Computed values

formula & symmetry & theory & result & experiment \\
\hline
La4GeSi3 & Cm & DFT-r2SCAN & 4p orbital population per Ge atom (occupied states) 2.8; occupied Ge 4p band center relative to the Fermi level -2.45 eV; 3p orbital population per Si atom (occupied states) 2.8; occupied Si 3p band center relative to the Fermi level -2.48 eV & - \\
orthorhombic La$_{4}$GeCBi & Cmcm & DFT-r2SCAN & plasma frequency ω$_{p}$ 1.99 eV; Fermi velocity v$_{F}$ (rms) 3.18 ×10⁵ m/s; ρ$_{0}$ × λ 41.9 ×10⁻¹⁶ Ω m²; lowest plasma frequency ω$_{p}$ 1.34 eV; ω$_{p}$,max 2.40 eV; resistivity–mean free path product along the best axis 28.9 ×10⁻¹⁶ Ω m² & - \\
monoclinic InMn$_{8}$Nb$_{3}$ & Cm & DFT-r2SCAN & net magnetization 0.00 Bohr magnetons per atom & - \\
Rb3SmTm2S6 & C2/m & r²SCAN+rVV10 & energy separation between the two highest valence bands 0.00 eV & - \\
CuAg2Au6 & C2/m & DFT-r2SCAN & (ρλ)_max (worst transport axis) 12.4 ×10⁻¹⁶ Ω m² & - \\
tetragonal RhRu$_{2}$Y$_{5}$ & I4/mcm & DFT-r2SCAN & unscreened Drude plasma frequency ħω_p 1.93 eV; lowest principal unscreened plasma frequency 1.86 eV; energy of the lowest plasmon mode 10.56 eV; α$_{s}$ (opaque sample) 42 %; light transmittance τ$_{v}$ of a 10 nm layer 21 %; spectral extent of optical hyperbolicity 0.00 eV & - \\
triclinic V$_{3}$Ba$_{2}$HP$_{6}$O$_{22}$ & P$\bar{1}$ & DFT-HSE06 & largest sphere-integrated V moment magnitude 1.54 μ_B & - \\
monoclinic ordered Sc$_{3}$CSe$_{0.5}$S$_{1.5}$ & C2/m & DFT-r2SCAN & unscreened Drude plasma frequency ħω_p 3.22 eV; lowest principal unscreened plasma frequency 2.70 eV; energy of the lowest plasmon mode 18.94 eV; α$_{s}$ (opaque sample) 65 %; light transmittance τ$_{v}$ of a 10 nm layer 54 %; spectral extent of optical hyperbolicity 0.00 eV & - \\
orthorhombic Cu$_{3}$Cs$_{5}$I$_{2}$Cl$_{6}$ & Cmcm & r²SCAN+rVV10 shifted to the HSE06 gap & static refractive index n(0) 1.80; high-frequency relative permittivity 3.24; refractive index at a wavelength of 589 nm 1.84; long-wavelength birefringence 0.024; birefringence Δn at 589 nm 0.031; reciprocal dispersive power 27 & - \\
Y7RuI12 & R-3 & r²SCAN+rVV10 & formation enthalpy -1.41 eV per atom & - \\
hexagonal Hg$_{2}$Ba & P6/mmm & DFT-r2SCAN & volume-specific absorption cross-section σ$_{abs}$/V of a small sphere in H₂O (400–700 nm) 28 μm²/μm³; volume-specific absorption cross-section σ$_{abs}$/V of a small sphere in H₂O (700–1350 nm) 7.0 μm²/μm³ & - \\
rhombohedral TiNp$_{3}$Li$_{3}$S$_{8}$ & R$\bar{3}$m & DFT-HSE06 & calculated energy band gap 0.29 eV & - \\
PbGeO3 & Pm-3m & r²SCAN with spin–orbit coupling & valence-band spin splitting 0.00 meV; valence-band spin-splitting coefficient α 0.00 eV Å; SOC-induced conduction-band spin splitting 0.00 meV; conduction band spin splitting parameter α$_{c}$ 0.00 eV Å & - \\
tetragonal SnMgNd & I4/mmm & DFT-r2SCAN & interband contribution to ε$_{2}$ at 3 eV 15; interband contribution to ε$_{2}$ at 5 eV 7.2 & - \\
monoclinic AuNaKP & P2$_{1}$/m & r²SCAN+rVV10 shifted to the HSE06 gap & calculated optical absorption onset relative to E$_{g}$ 0.37 eV; energy at which direct absorption first reaches 10 per micrometre 1.67 eV & - \\
HfNi15Al4 & P4/mmm & DFT-r2SCAN & formation enthalpy -0.43 eV per atom & - \\
orthorhombic EuBF$_{4}$Cl & Pmn2$_{1}$ & DFT-HSE06 & calculated minimum direct band gap 4.85 eV & - \\
tetragonal Cs$_{2}$GeCl$_{4}$ & I4/mmm & r²SCAN+rVV10 & basal-plane hole effective mass 0.14 mₑ & - \\
monoclinic Ga$_{2}$Pd$_{4}$LaCa$_{2}$ & C2/m & DFT-r2SCAN & 4s orbital population per Ga atom (occupied states) 1.3; occupied Ga 4s band center relative to the Fermi level -6.56 eV; 4p orbital population per Ga atom (occupied states) 2.4; occupied Ga 4p band center relative to the Fermi level -2.62 eV & - \\
rhombohedral SnCdSbAs & R3m & r²SCAN+rVV10 & formation enthalpy -0.10 eV per atom & - \\
Mn3SnO8 & P63mc & r²SCAN+U & formation enthalpy -1.81 eV per atom & - \\
rhombohedral germanium(II) selenide & R$\bar{3}$m & r²SCAN+rVV10 & slope of E$_{g}$ versus pressure -223 meV/GPa; calculated hydrostatic deformation potential of the gap (dE_g/dlnV) 5.08 eV; calculated change in the smallest direct energy gap per unit volumetric strain 3.75 eV; bulk modulus B 22.8 GPa & GeSe (Pnma): bulk modulus = 37.9 GPa \\
tetragonal GaMnCuO$_{4}$ & P4$_{1}$22 & r²SCAN+U & 4p orbital population per Ga atom (occupied states) 0.7; centroid of the occupied Ga 4p PDOS (E$_{VBM}$ = 0) -5.64 eV; 2p orbital population per O atom (occupied states) 5.0; centroid of the occupied O 2p PDOS (E$_{VBM}$ = 0) -4.68 eV & - \\
CaPt6Ga12 & R-3m & DFT-r2SCAN & interband contribution to ε$_{2}$ at 3 eV 18; interband contribution to ε$_{2}$ at 5 eV 7.6 & - \\